Computed values

Calculations on BeCl6CuRb2 (P21/m) (bands: r2scan, kelvin: 600) with r2SCAN+DMFT on the frontier bands at 600 K, paramagnetic yield a PM-phase bandgap E_g with the frontier bands treated in DMFT of 3.9 eV and a long-lived local moment along one axis from paramagnetic DMFT on the frontier bands of 1 μ_B. Calculations on orthorhombic CuGeO3 (kelvin: 600) with PBEsol+DMFT on the frontier bands at 600 K, paramagnetic yield a PM-phase bandgap E_g with the frontier bands treated in DMFT of 3.3 eV, a long-lived local moment along one axis from paramagnetic DMFT on the frontier bands of 1 μ_B and an instantaneous local magnetic moment along one axis from DMFT on the frontier bands of 1 μ_B. When CuGeO3 (Pmma) is measured, the optical gap is 3.5 eV (roughly, at an unstated temperature, from the absorption edge). Calculations on Pb2TiVO6 (I4mm) (bands: r2scan, kelvin: 600) with r2SCAN+DMFT on the frontier bands at 600 K, paramagnetic yield a PM-phase bandgap E_g with the frontier bands treated in DMFT of 2.6 eV, a long-lived local moment along one axis from paramagnetic DMFT on the frontier bands of 1 μ_B and an instantaneous local magnetic moment along one axis from DMFT on the frontier bands of 1 μ_B. With r2SCAN+DMFT on the frontier bands at 600 K, paramagnetic, we obtain for O3Rb2V (Cmcm) (bands: r2scan, kelvin: 600) a PM-phase bandgap E_g with the frontier bands treated in DMFT of 3.2 eV, a long-lived local moment along one axis from paramagnetic DMFT on the frontier bands of 1 μ_B and an instantaneous local magnetic moment along one axis from DMFT on the frontier bands of 1 μ_B. Calculations on VMoO5 (P4/n) (kelvin: 600) with PBEsol+DMFT on the frontier bands at 600 K, paramagnetic yield a PM-phase bandgap E_g with the frontier bands treated in DMFT of 1.4 eV, a long-lived local moment along one axis from paramagnetic DMFT on the frontier bands of 1 μ_B and an instantaneous local magnetic moment along one axis from DMFT on the frontier bands of 0.99 μ_B. In the lab, VMoO5 (P4/n) shows a band gap of 1.6 eV (photoacoustic spectroscopy). With r2SCAN+DMFT on the frontier bands at 600 K, paramagnetic, we obtain for Ti3S2Br6 (P-3m1) (bands: r2scan, kelvin: 600) a PM-phase bandgap E_g with the frontier bands treated in DMFT of 0.0 eV. With PBEsol+DMFT on the frontier bands at 600 K, paramagnetic, we obtain for CuF6Zr (I4/m) (kelvin: 600) a PM-phase bandgap E_g with the frontier bands treated in DMFT of 6.2 eV, a long-lived local moment along one axis from paramagnetic DMFT on the frontier bands of 1 μ_B and an instantaneous local magnetic moment along one axis from DMFT on the frontier bands of 1 μ_B. Calculations on CsF4Pd (P4/mbm) (kelvin: 600) with PBEsol+DMFT on the frontier bands at 600 K, paramagnetic yield a PM-phase bandgap E_g with the frontier bands treated in DMFT of 1.7 eV, a long-lived local moment along one axis from paramagnetic DMFT on the frontier bands of 1 μ_B and an instantaneous local magnetic moment along one axis from DMFT on the frontier bands of 0.99 μ_B. With r2SCAN+DMFT on the frontier bands at 600 K, paramagnetic, we obtain for Br3KNi (P63/mmc) (bands: r2scan, kelvin: 600) a PM-phase bandgap E_g with the frontier bands treated in DMFT of 3.4 eV, a long-lived local moment along one axis from paramagnetic DMFT on the frontier bands of 2 μ_B and an instantaneous local magnetic moment along one axis from DMFT on the frontier bands of 1.99 μ_B. Calculations on guyanaite (CrHO2) (Pmn21) (kelvin: 600) with PBEsol+DMFT on the frontier bands at 600 K, paramagnetic yield a PM-phase bandgap E_g with the frontier bands treated in DMFT of 4.3 eV, a long-lived local moment along one axis from paramagnetic DMFT on the frontier bands of 3 μ_B and an instantaneous local magnetic moment along one axis from DMFT on the frontier bands of 2.99 μ_B. Measurements on CrHO2 (phase not stated) find an optical gap of 3.0 eV (n-type inner layer of passive film on Cr, pH 8.5 buffer, photocurrent spectroscopy). Calculations on AlF6Mo (C2/m) (kelvin: 600) with PBEsol+DMFT on the frontier bands at 600 K, paramagnetic yield a PM-phase bandgap E_g with the frontier bands treated in DMFT of 6.0 eV, a long-lived local moment along one axis from paramagnetic DMFT on the frontier bands of 3 μ_B and an instantaneous local magnetic moment along one axis from DMFT on the frontier bands of 2.99 μ_B. Calculations on MgO4Ti2 (Fd-3m) (kelvin: 600) with PBEsol+DMFT on the frontier bands at 600 K, paramagnetic yield a PM-phase bandgap E_g with the frontier bands treated in DMFT of 1.9 eV, a long-lived local moment along one axis from paramagnetic DMFT on the frontier bands of 1 μ_B and an instantaneous local magnetic moment along one axis from DMFT on the frontier bands of 1 μ_B. Calculations on Cl3RbTi (Pm-3m) (kelvin: 600) with PBEsol+DMFT on the frontier bands at 600 K, paramagnetic yield a PM-phase bandgap E_g with the frontier bands treated in DMFT of 2.5 eV, a long-lived local moment along one axis from paramagnetic DMFT on the frontier bands of 2 μ_B and an instantaneous local magnetic moment along one axis from DMFT on the frontier bands of 1.99 μ_B. With PBEsol+DMFT on the frontier bands at 600 K, paramagnetic, we obtain for TcCl4 (P2/c) (kelvin: 600) a PM-phase bandgap E_g with the frontier bands treated in DMFT of 3.5 eV, a long-lived local moment along one axis from paramagnetic DMFT on the frontier bands of 3 μ_B and an instantaneous local magnetic moment along one axis from DMFT on the frontier bands of 2.99 μ_B. With r2SCAN+DMFT on the frontier bands at 600 K, paramagnetic, we obtain for KMnO4Tl (P-3m1) (bands: r2scan, kelvin: 600) a PM-phase bandgap E_g with the frontier bands treated in DMFT of 2.9 eV, a long-lived local moment along one axis from paramagnetic DMFT on the frontier bands of 1 μ_B and an instantaneous local magnetic moment along one axis from DMFT on the frontier bands of 1 μ_B. With r2SCAN+DMFT on the frontier bands at 600 K, paramagnetic, we obtain for F4NiZn (Cmmm) (bands: r2scan, kelvin: 600) a PM-phase bandgap E_g with the frontier bands treated in DMFT of 8.0 eV, a long-lived local moment along one axis from paramagnetic DMFT on the frontier bands of 2 μ_B and an instantaneous local magnetic moment along one axis from DMFT on the frontier bands of 2 μ_B. Calculations on F6FeMg (P42nm) (bands: r2scan, kelvin: 600) with r2SCAN+DMFT on the frontier bands at 600 K, paramagnetic yield a PM-phase bandgap E_g with the frontier bands treated in DMFT of 5.6 eV and a long-lived local moment along one axis from paramagnetic DMFT on the frontier bands of 4 μ_B. Calculations on Cu(NO3)2 (P21/c) (kelvin: 600) with PBEsol+DMFT on the frontier bands at 600 K, paramagnetic yield a PM-phase bandgap E_g with the frontier bands treated in DMFT of 3.4 eV, a long-lived local moment along one axis from paramagnetic DMFT on the frontier bands of 1 μ_B and an instantaneous local magnetic moment along one axis from DMFT on the frontier bands of 1 μ_B.